DFT results

Q: What does LAK give for Ta2O5 [Cmcm]?
A: The calculated band-gap energy is 3.8 eV.
In the lab, Ta2O5 (Amm2) shows a band gap of 4.0 eV (powder, diffuse reflectance).

Q: What does r²SCAN give for sodium lithium tantalum oxide (NaLiTa₂O₄) [#164]?
A: The calculated band-gap energy is 1.9 eV.

Q: What does LDA give for Ir2Cu [I4/mmm] (on the lattice of Co2Cu)?
A: The calculated band-gap energy is 0.0 eV.

Q: What does TPSS give for Al2B2N3Sb [P3m1]?
A: The calculated band-gap energy is 0.0 eV.

Q: What does GGA-PBEsol give for CuSbC₂O₆ [#148]?
A: The calculated band-gap energy is 1.0 eV.

Q: What does HSE06@PBE give for Pb4Zr2Sb2O13 [Imm2] (at 9 GPa)?
A: The calculated band-gap energy is 2.5 eV.

Task: estimate the PBE0@PBE result for rock-salt NaBr [Fm-3m].
Answer: calculated band-gap energy 6.1 eV
Measurements on it find a band gap of 7.5 eV (NaCl structure).

Q: What does SCAN give for sulphur [#154]?
A: The calculated band-gap energy is 2.1 eV.
In experiments on S (Fddd), the band gap is 2.65 eV (298 K).

Task: estimate the GGA-PBE result for Zn2HfSnO6 [R3] (+0.8% biaxial strain in the (11-20) plane).
Answer: calculated band-gap energy 2.3 eV

Q: What does HSE06@PBE give for strontium hafnium lead oxide (Sr₂HfPbO₆) [#123]?
A: The calculated band-gap energy is 3.1 eV.

Task: estimate the r²SCAN result for HfTaNbC3 [P3m1].
Answer: calculated band-gap energy 0.0 eV

Q: What does GFN1-xTB (tight binding) give for diamond (carbon) (-1.5% axial strain in the [110] direction)?
A: The calculated band-gap energy is 5.8 eV.
When unstrained C (diamond, Fd-3m) is measured, the band gap is 5.48 eV (298 K).

Q: What does GFN1-xTB (tight binding) give for a two-dimensional (2D) nanosheet of MoSSe (uniaxial ε = +1.2% along the shortest lattice translation)?
A: The calculated band-gap energy is 1.2 eV.

Task: estimate the HSE06@PBE result for GaTlSeTe [#127].
Answer: calculated band-gap energy 1.0 eV

Q: What does HSE06@PBE give for calcium tin lead chloride (CaSnPbCl₆) [#149]?
A: The calculated band-gap energy is 3.7 eV.

Task: estimate the GLLB-SC result for Ga4SbP3As2 [Cm] (-1% biaxial strain in the (001) plane).
Answer: calculated band-gap energy 0.6 eV

Task: estimate the r2SCAN0 result for tantalum vanadium oxide (TaVO₅) [#6] (P = 9 GPa).
Answer: calculated band-gap energy 3.3 eV

Task: estimate the LDA result for rock-salt RbBr [Fm-3m] (-3% uniaxial strain along [001], other dimensions held).
Answer: calculated band-gap energy 3.9 eV
As measured, unstrained RbBr (Fm-3m) has a band gap of 7.7 eV (single crystal).

Q: What does HSE06@PBE give for Pb₃STe₂ [#139]?
A: The calculated band-gap energy is 0.4 eV.

Task: estimate the GW (G₀W₀@PBE) result for scandium tantalate [#119].
Answer: calculated band-gap energy 4.2 eV

Task: estimate the r²SCAN result for rock-salt InN [Fm-3m] (on the lattice of HfN).
Answer: calculated band-gap energy 1.3 eV
In the lab, unstrained InN (phase not stated) shows a band gap of 0.7 eV (typical value).

Q: What does GW (G₀W₀@LDA) give for SrCl2 [P42/mnm]?
A: The calculated band-gap energy is 7.9 eV.
When SrCl2 (Fm-3m) is measured, the band gap is 7.5 eV (Cl K and L2).

Q: What does HSE06@PBE give for α-SnCN₂H₅I₃ [#38] (+3% axial strain in the [010] direction)?
A: The calculated band-gap energy is 1.3 eV.

Q: What does GGA-PBEsol give for ordered Ta₀.₂Nb₀.₈N [#187] (+2% [112̄0] uniaxial strain, lateral dimensions fixed)?
A: The calculated band-gap energy is 0.0 eV.